Mo4Cu (I4/m) was studied in HISS, where its DOS within ~0.2 eV of EF equals 0.592 states/eV per atom.

face-centered cubic Al (uniaxial [111] strain of -1.2%) was studied in PBEsol+D3, where its basal-plane ρλ equals 4.932 10⁻¹⁶ Ω m², its c-axis resistivity scaling figure of merit (ρ0λ) equals 5.186 10⁻¹⁶ Ω m², its elastic strain energy equals 0.879 meV/atom and its tension-positive uniaxial stress equals -1.671 GPa.

Within DFT-r2SCAN, Pb2Sn3HgS6 (Cm) is found to have a minimum optical phonon frequency ω_min at the Γ point (imaginary modes negative) of 33.54 cm⁻¹.

Within HLE16, BaO3 (Aea2) (7.5 GPa) is found to have a direction-averaged optical dielectric constant of 2.761 and a mean long-wavelength refractive index of 1.661.

Within DFT (LDA), delafossite AgInO2 (R-3m) (-1.2% uniaxial strain along [1-100]) is found to have a calculated lowest direct band-gap energy E_dir of 1.049 eV. In experiments on unstrained AgInO2 (3-layer polytype, R-3m), the smallest direct gap is 3.0 eV (powder, diffuse reflectance).

Within DFT-r2SCAN, Sc2Zr2CoNiZn2 (I4mm) (at 4 GPa) (remark: without LO-TO splitting) is found to have a highest-frequency Γ mode without LO–TO splitting of 271 cm⁻¹.

ordered PdIn0.5Ga0.5 (P4/mmm) was studied in SevenNet-l3i5 (machine-learned potential), where its formation energy per atom equals -0.55 eV/atom.

Within PET-MAD-S 1.6 (machine-learned potential), MgZn4Se3Te2 (Cm) ((001) plane strained biaxially by +2%, remaining dimensions unchanged) is found to have an elastic strain energy of 7.050 meV/atom and an average in-plane stress (σxx + σyy)/2 (tensile > 0) of 2.124 GPa.